DFT results

Sr5Bi2Te2S6 (P-3m1, No. 164) / r2SCAN+rVV10 / volume 28.9 Å³ per atom
KCuMoS4 (I-4, No. 82) / r²SCAN / formation energy -0.84 eV per atom
Fe2B3O6(OH)2 (Cm, No. 8) / r2SCAN+U / magnetic moment 0.00 μB per atom
AuIn2 (I4/mcm, No. 140) / r²SCAN / volume 22.2 Å³ per atom; vs expt.: AuIn2 (Fm-3m): volume 22.91 Å³/atom (diffraction)
LiLuS2 (C2, No. 5) / r²SCAN / magnetic moment 0.00 μB per atom
EuAlSiN3 (P2_1, No. 4) / PBEsol with Hubbard-I f levels / computed gap in the Hubbard-I limit, where it is zero or a 4f level sets it 1.7 eV
K3Be2H7 (C2, No. 5) / PBE / volume 14.8 Å³ per atom
V5Ga2Ge (I4/mcm, No. 140), spin-restricted / PBE / formation energy -0.24 eV per atom